formula	space group	system	functional	atomic volume [Å3/atom]	expt.
BaAgGe	P4/nmm, tetragonal	-	HSE06	28	-
BaCuPF	P4/nmm	-	PBEsol	19	-
VHf2S2Se4	C2	-	r²SCAN+rVV10	23	-
LuCuO2	P6_3/mmc, hexagonal	-	PBEsol	14	-
Ga2Se2Te	C2/m, monoclinic	-	rev-vdW-DF2	25	Ga2Se2Te (I41md): volume = 28.26 Å³/atom (diffraction)
Cs2MoOBr5	I4mm	+1.5% biaxial strain in the (001) plane	AM05	35	-
RbK2LaCl6	R3, rhombohedral	-	PET-MAD-S 1.6 (machine-learned potential)	36	-
GaN	R3m	-	r2SCAN	11	GaN (P63mc): volume = 11.52 Å³/atom (diffraction)
ScSb3Ga4O12	P2, monoclinic	-	HSE06	13	-
InAl3Sb4	I-42m, tetragonal	-1% biaxial strain in the (100) plane	PBEsol	30	-
KNa2MgH5	Immm	-	PBEsol	14	-
Al2BPAs2	P3m1	-0.5% biaxial strain in the (0001) plane	MACE-MPA-0 (machine-learned potential)	19	-